{"formula": "PtRuCu2Al6", "sg": "#156", "xc": "MACE-MPA-0 (machine-learned potential)", "bulk modulus [GPa]": 130}
{"formula": "ordered Zn0.5Mg0.5Se", "sg": "#1", "xc": "PET-OMAD-S (machine-learned potential)", "bulk modulus [GPa]": 53}
{"formula": "CO", "sg": "Fm-3m", "xc": "LDA", "bulk modulus [GPa]": 205, "expt.": "CO (P63/mmc): bulk modulus 1.338 GPa (single crystal, 67.6 K, adiabatic)"}
{"formula": "Co3PtNi2", "sg": "#10", "xc": "r²SCAN", "bulk modulus [GPa]": 221}
{"formula": "MnTiBr6", "sg": "#148", "xc": "GGA-PBEsol", "bulk modulus [GPa]": 27}
{"formula": "Ti3Rh6SnPb2", "sg": "#71", "xc": "GGA-PBEsol", "bulk modulus [GPa]": 195}
{"formula": "ordered Mg0.5Cd0.5Te", "sg": "#123", "xc": "r²SCAN", "bulk modulus [GPa]": 52}
{"formula": "TaPtGe", "sg": "#62", "xc": "GGA-PBEsol", "bulk modulus [GPa]": 214}
{"formula": "CsPbSb", "sg": "#186", "xc": "r²SCAN", "bulk modulus [GPa]": 20}
{"formula": "Ni8Sn3", "sg": "#12", "xc": "SevenNet-0 (machine-learned potential)", "bulk modulus [GPa]": 158}
{"formula": "TiNbGaC", "sg": "#187", "xc": "PET-OMat-S (machine-learned potential)", "bulk modulus [GPa]": 151}
{"formula": "verbeekite (palladium diselenide)", "xc": "optPBE-vdW", "bulk modulus [GPa]": 49}
{"formula": "COS", "sg": "R3m", "xc": "rVV10", "bulk modulus [GPa]": 9}
{"formula": "ordered YAs0.25P0.5Sb0.25", "sg": "#74", "case": "Imma order with 62% unlike pairs", "xc": "MACE-MPA-0 (machine-learned potential)", "bulk modulus [GPa]": 76}
{"formula": "Hf4BO3", "sg": "#221", "xc": "r²SCAN", "bulk modulus [GPa]": 216}
{"formula": "VNi5Cu2", "sg": "#139", "xc": "MACE-MPA-0 (machine-learned potential)", "bulk modulus [GPa]": 182}